formula	symmetry	expt.	method	remark	result
Sr2CrSbO6	R-3	Sr2CrSbO6 (P-1): ordered moment = 2.368 μB (for Cr, 2 K, neutron powder diffraction)	DFT-r2SCAN	the magnetic order is undecided	maximum local magnetic moment 2.41 μB; saturation magnetic polarisation J<sub>s</sub> 0.00 T; magnetic energy difference ΔE = E<sub>other</sub> − E<sub>FM</sub> (lowest-energy other order) 0.0 meV per magnetic atom
monoclinic FeVO<sub>3</sub>	C2/m	FeVO3 (phase not stated): saturation moment per atom = 0.03 μB (4.2 K, at 11 kG, weak net moment, vibrating coil magnetometer)	DFT-r2SCAN	-	maximum local magnetic moment 3.53 μB; saturation magnetic polarisation J<sub>s</sub> 0.69 T; unsigned degree of spin polarisation at E<sub>F</sub> 100 %; magnetic energy difference ΔE = E<sub>other</sub> − E<sub>FM</sub> (lowest-energy other order) -51.6 meV per magnetic atom
wolframite-type MnMoO4	P2/c	-	r2SCAN+U	-	maximum local magnetic moment 4.11 μB; saturation magnetic polarisation J<sub>s</sub> 0.00 T; magnetic energy difference ΔE = E<sub>other</sub> − E<sub>FM</sub> (lowest-energy other order) -6 meV per magnetic atom
ilmenite-type NiMnO<sub>3</sub>	-	ordered moment = 2.2 μB (for Mn, neutron diffraction), saturation magnetisation = 0.126 T (ilmenite, 298 K)	DFT-r2SCAN	-	maximum local magnetic moment 2.42 μB; saturation magnetic polarisation J<sub>s</sub> 0.25 T; magnetic energy difference ΔE = E<sub>other</sub> − E<sub>FM</sub> (lowest-energy other order) -116 meV per magnetic atom
orthorhombic Cr<sub>2</sub>SiO<sub>4</sub> (chromium(II) orthosilicate)	Fddd	-	PBE+U	-	maximum local magnetic moment 3.04 μB; saturation magnetic polarisation J<sub>s</sub> 0.00 T; magnetic energy difference ΔE = E<sub>other</sub> − E<sub>FM</sub> (lowest-energy other order) -90 meV per magnetic atom
Na2Sr3V2F12	C2/m	-	r2SCAN+U	-	maximum local magnetic moment 2.24 μB; saturation magnetic polarisation J<sub>s</sub> 0.00 T; magnetic energy difference ΔE = E<sub>other</sub> − E<sub>FM</sub> (lowest-energy other order) -37 meV per magnetic atom
monoclinic Li<sub>3</sub>OsO<sub>4</sub>	P2/c	-	DFT-r2SCAN	-	maximum local magnetic moment 1.24 μB; saturation magnetic polarisation J<sub>s</sub> 0.00 T
monoclinic NaFe<sub>3</sub>O<sub>5</sub>	C2/m	-	r2SCAN+rVV10	-	maximum local magnetic moment 3.87 μB; saturation magnetic polarisation J<sub>s</sub> 0.00 T; magnetic energy difference ΔE = E<sub>other</sub> − E<sub>FM</sub> (lowest-energy other order) -262 meV per magnetic atom
Fe3ICl5	P31m	-	r2SCAN+rVV10	-	maximum local magnetic moment 3.50 μB; saturation magnetic polarisation J<sub>s</sub> 0.00 T; magnetic energy difference ΔE = E<sub>other</sub> − E<sub>FM</sub> (lowest-energy other order) -10 meV per magnetic atom
tetragonal Rb<sub>2</sub>KFeF<sub>5</sub>	P-42<sub>1</sub>m	-	DFT-PBEsol	-	maximum local magnetic moment 3.28 μB; saturation magnetic polarisation J<sub>s</sub> 0.00 T; magnetic energy difference ΔE = E<sub>other</sub> − E<sub>FM</sub> (lowest-energy other order) -18 meV per magnetic atom
monoclinic MnRuOBr<sub>4</sub>	P2/m	-	r2SCAN+U+rVV10	-	maximum local magnetic moment 4.55 μB; saturation magnetic polarisation J<sub>s</sub> 0.00 T; magnetic energy difference ΔE = E<sub>other</sub> − E<sub>FM</sub> (lowest-energy other order) -37 meV per magnetic atom
monoclinic MnCoSi<sub>2</sub>	P2<sub>1</sub>	-	DFT-r2SCAN	-	maximum local magnetic moment 1.79 μB; saturation magnetic polarisation J<sub>s</sub> 0.54 T; unsigned degree of spin polarisation at E<sub>F</sub> 68 %; magnetic energy difference ΔE = E<sub>other</sub> − E<sub>FM</sub> (lowest-energy other order) 17 meV per magnetic atom
tetragonal CaVO<sub>3</sub>	P4mm	-	r2SCAN+U	-	maximum local magnetic moment 0.70 μB; saturation magnetic polarisation J<sub>s</sub> 0.00 T; magnetic energy difference ΔE = E<sub>other</sub> − E<sub>FM</sub> (lowest-energy other order) -54.1 meV per magnetic atom
EuBeCl4	I41/amd	-	DFT-r2SCAN	-	maximum local magnetic moment 6.90 μB; saturation magnetic polarisation J<sub>s</sub> 0.54 T; magnetic energy difference ΔE = E<sub>other</sub> − E<sub>FM</sub> (lowest-energy other order) 0.0 meV per magnetic atom
Ni2Mn3F10	C2/m	-	r2SCAN+U	-	maximum local magnetic moment 4.26 μB; saturation magnetic polarisation J<sub>s</sub> 0.69 T; magnetic energy difference ΔE = E<sub>other</sub> − E<sub>FM</sub> (lowest-energy other order) -22 meV per magnetic atom
hexagonal Li<sub>4</sub>NiCuN<sub>2</sub>	P6/mmm	-	DFT-r2SCAN	the magnetic order is undecided	maximum local magnetic moment 0.69 μB; saturation magnetic polarisation J<sub>s</sub> 0.14 T; unsigned degree of spin polarisation at E<sub>F</sub> 92 %; magnetic energy difference ΔE = E<sub>other</sub> − E<sub>FM</sub> (lowest-energy other order) 3 meV per magnetic atom
cubic ScTiCo<sub>2</sub>	Fm-3m	-	DFT-r2SCAN	-	maximum local magnetic moment 1.29 μB; saturation magnetic polarisation J<sub>s</sub> 0.21 T; unsigned degree of spin polarisation at E<sub>F</sub> 75 %
tetragonal MnU<sub>2</sub>O<sub>2</sub>Te<sub>2</sub>	P-4m2	-	DFT-r2SCAN	-	maximum local magnetic moment 4.20 μB; saturation magnetic polarisation J<sub>s</sub> 0.00 T; magnetic energy difference ΔE = E<sub>other</sub> − E<sub>FM</sub> (lowest-energy other order) -51 meV per magnetic atom
monoclinic MnVF<sub>5</sub>	C2/m	-	r2SCAN+U	-	maximum local magnetic moment 4.15 μB; saturation magnetic polarisation J<sub>s</sub> 0.00 T; magnetic energy difference ΔE = E<sub>other</sub> − E<sub>FM</sub> (lowest-energy other order) -10.5 meV per magnetic atom
rhombohedral CoPtO<sub>3</sub>	R3c	-	r2SCAN+U	-	maximum local magnetic moment 2.55 μB; saturation magnetic polarisation J<sub>s</sub> 0.00 T; magnetic energy difference ΔE = E<sub>other</sub> − E<sub>FM</sub> (lowest-energy other order) -23.5 meV per magnetic atom
cubic MnNiP	F-43m	-	DFT-PBE	-	maximum local magnetic moment 3.39 μB; saturation magnetic polarisation J<sub>s</sub> 1.14 T; unsigned degree of spin polarisation at E<sub>F</sub> 100 %; magnetic energy difference ΔE = E<sub>other</sub> − E<sub>FM</sub> (lowest-energy other order) 131 meV per magnetic atom
LiCrVF6	P-31c	-	r2SCAN+U	-	maximum local magnetic moment 2.52 μB; saturation magnetic polarisation J<sub>s</sub> 0.73 T; magnetic energy difference ΔE = E<sub>other</sub> − E<sub>FM</sub> (lowest-energy other order) 7 meV per magnetic atom
tetragonal BaFeSi<sub>2</sub>O<sub>6</sub>	I4/mmm	-	DFT-r2SCAN	-	maximum local magnetic moment 3.40 μB; saturation magnetic polarisation J<sub>s</sub> 0.00 T; magnetic energy difference ΔE = E<sub>other</sub> − E<sub>FM</sub> (lowest-energy other order) -18 meV per magnetic atom
tetragonal K<sub>3</sub>Co<sub>4</sub>O<sub>8</sub>	P4mm	-	r2SCAN+U	-	maximum local magnetic moment 2.63 μB; saturation magnetic polarisation J<sub>s</sub> 0.01 T; unsigned degree of spin polarisation at E<sub>F</sub> 31 %